DFT results

Calculations on orthorhombic intermetallic Re₅Ga in Cmmm, orthorhombic (+1.5% equibiaxial strain in (100)) with DFT (PBEsol) yield a DOS within ~0.2 eV of E_F of 1.007 states/eV per atom, a strain energy of 7.654 meV per atom and an average in-plane stress (tensile positive) of 5.398 GPa. With HSE06 hybrid DFT, we obtain for ZnAl2Te4 in P-42m a calculated minimum direct band gap of 2.315 eV. With DFT-LDA, we obtain for Ba2Y2Zn3Ag5 in P1 a DOS within ~0.4 eV of E_F of 0.694 states/eV per atom. Calculations on triclinic strontium gold fluoride (SrAuF₅) in P-1, triclinic with DFT (PBEsol) yield a Debye temperature derived from elastic moduli of 195.4 K. Calculations on LiAgIn2S4 in I-4 (on the lattice of LiAgGa2S4) with HSE06 hybrid DFT yield a calculated E_g of 2.66 eV. With PET-OMat-S (machine-learned potential), we obtain for tetragonal barium calcium telluride (Ba₄CaTe₅) in I4/mmm, tetragonal ((110) biaxial strain, ε_∥ = +2.4%, ε_⊥ = 0) (remark: without LO-TO splitting) a highest Γ-point phonon frequency of 144 cm^-1. Calculations on monoclinic thallium palladium mercury chloride (Tl₂PdHgCl₆) in C2/m, monoclinic with PET-MAD-S 1.6 (machine-learned potential) yield an E_form of -0.94 eV per atom. Calculations on trigonal Sn₂ZrS₂Se₄ in P3m1, trigonal (+1.2% uniaxial strain parallel to [0001]) with HSE06+D3(BJ) yield a lowest ω_opt(Γ) (< 0 if imaginary) of 23.53 cm^-1. With r2SCAN+D3(BJ)-ATM+SOC, we obtain for orthorhombic intermetallic TaPt in Pmma, orthorhombic a Fermi-surface average of v_F of 3.928 10⁵ m/s. Calculations on cubic intermetallic TiNiCuIn in F-43m, cubic with OFR2 yield an E_form of -0.28 eV per atom. Calculations on 2H-WS2 in P63/mmc (+6.75% shear strain between [0001] and [1-100]) with rVV10 yield a strain energy of 3.104 meV per atom and a shearing stress (τ) of 0.452 GPa. With PBEsol+DMFT, we obtain for monoclinic calcium niobium oxide (CaNb₂O₆) in C2/m, monoclinic a largest local d moment surviving at long times in the paramagnet of 0.030 Bohr magnetons and a largest instantaneous d-shell magnetic moment of 1.368 Bohr magnetons. With DFT (PBEsol), we obtain for Mg4CdSSe4 in Imm2 a B_0 of 51 GPa. With DFT (PBEsol), we obtain for tetragonal intermetallic Zr₂Sn in I4/mmm, tetragonal a B_0 of 111 GPa. Calculations on half-Heusler PtMgSb (-1% equibiaxial strain in (110)) with LAK yield a volume of 21.0 Å^3/atom. Calculations on KNaZr2O6 in Cm with DFT (PBEsol) yield an E_form of -2.54 eV per atom. With HSE06 hybrid DFT, we obtain for rhombohedral SnGeBi₂Te₅ in R3m, rhombohedral a calculated minimum direct band gap of 0.449 eV. Calculations on moganite (SiO2) in C2/c (+3% biaxial strain in the (100) plane) with HSE12s (remark: doubtful) yield a calculated minimum direct band gap of 8.223 eV, a strain energy of 4.448 meV per atom and an average in-plane stress (tensile positive) of 2.022 GPa. Experiment gives unstrained SiO2 (P42/mnm) an optical gap of 8.75 eV (single crystal, 290 K, optical absorption threshold). Calculations on monoclinic Ge₇Si in Cm, monoclinic ([100], [010] shear strain component = +2.25%) with r2SCAN meta-GGA yield a mean nearest-neighbor separation of 2.426 Å, a min. Ge–1NN distance of 2.403 Å and a longest Ge–X distance (X = first-shell neighbor) of 2.465 Å. Calculations on tetragonal titanium rhenium boride (Ti₂ReB₂) in P4/mbm, tetragonal with HSE06 hybrid DFT yield a volume of 11.0 Å^3/atom. Experimentally, Ti2ReB2 (P4/mbm) has a volume of 11.09 Å³/atom (diffraction). Calculations on tetragonal Cs₂SiCl₄Br₂ in I4/mmm, tetragonal with DFT-LDA yield a directionally averaged hole effective mass (harmonic mean) of 1.157 m_0, a shear modulus (VRH average) of 9.58 GPa, a Young's modulus E in the Hill approximation of 24.57 GPa, an elastic constant C11 of 34.65 GPa and an elastic constant C12 of 10.42 GPa. With r2SCAN+SOC, we obtain for rhombohedral Al₅P₃Sb₂ in R3m, rhombohedral a volume of 23.9 Å^3/atom. Calculations on tetragonal strontium chromium oxide (SrCrO₄) in I4₁/amd, tetragonal with B3LYP yield a calculated minimum direct band gap of 4.010 eV. Calculations on cubic sodium potassium telluride (NaKTe) in F-43m, cubic with SCAN0 yield a calculated minimum direct band gap of 3.663 eV.